{"compound": "NbTaMg₂Ca₂N₆", "space_group": "P1, triclinic", "system": "SL with (m, n) = (2, 2)", "method": "HSE06", "volume [Å³/atom]": 13.9}
{"compound": "cubic CaGeO3 perovskite", "space_group": "Pm-3m", "method": "MACE-MPA-0 (machine-learned potential)", "volume [Å³/atom]": 10.9, "measured": "CaGeO3 (Pnma): volume 10.32 Å³/atom (diffraction)"}
{"compound": "Nb3Sb", "space_group": "Pm-3n", "method": "r2SCAN", "volume [Å³/atom]": 18.4, "measured": "volume 18.19 Å³/atom (diffraction)"}
{"compound": "PtIrSi₂", "space_group": "Pmc2₁, orthorhombic", "system": "SL with (m, n) = (3, 3)", "method": "PBEsol", "volume [Å³/atom]": 14.5}